[rSCAN] CaF2-type NiSi2: N(E) within ~0.2 eV of EF = 0.272 states/eV per atom, average Fermi velocity = 6.678 10⁵ m/s
[rVV10] La2Ag2Hf3O10 (I4/mmm, #139): calculated electronic band gap = 1.49 eV
[HSE06@PBE] lithium niobite (LiNbO2), (0001) plane strained biaxially by +1%: calculated electronic band gap = 2.31 eV
[optB86b-vdW] Ge2Sn5C5 (P3m1), at 1 GPa: N(E) within ~0.4 eV of EF = 0.276 states/eV per atom
[MACE-MPA-0 (machine-learned potential)] ZrZn2Al (P4/mmm, #123): Voigt–Reuss–Hill shear modulus = 77.92 GPa, modulus of elasticity (Hill average) = 192.3 GPa, c11 = 205.7 GPa, c12 = 82.57 GPa, c13 = 77.85 GPa, c33 = 195.8 GPa
[LDA] 2H-SnS2 (P-3m1) (remark: without LO-TO splitting): highest optical phonon frequency at Γ = 343 cm-1 [observed: highest zone-centre phonon = 339 cm⁻¹ (single crystal, room-temperature far-infrared reflectivity)]
[PBEsol] Fe4Co3Ni (Cmmm, #65), -0.75% [010] uniaxial strain: N(E) within ~0.2 eV of EF = 0.988 states/eV per atom, spin polarization P close to the Fermi level = -69.40 %, maximum local spin moment = 2.811 Bohr magnetons
[GLLB-SC] TlAlH4 (I4/mcm, #140), (001) plane strained biaxially by +4.5%: calculated direct band gap = 1.760 eV
[r²SCAN] AlHg (P-6m2, #187): N(E) within ~0.2 eV of EF = 0.395 states/eV per atom, average Fermi velocity = 13.29 10⁵ m/s
[PBEsol] Hf3ZrMoWN6 (R3, #146), (0001) plane strained biaxially by -1.2%: V/N = 10.9 Å3/atom
[LDA] VMo3S8 (P-6m2, #187) (remark: doubtful): N(E) within ~0.4 eV of EF = 0.211 states/eV per atom
[PBE] wurtzite MgTe: harmonic average of the effective mass of holes over crystal directions = 0.457 mₑ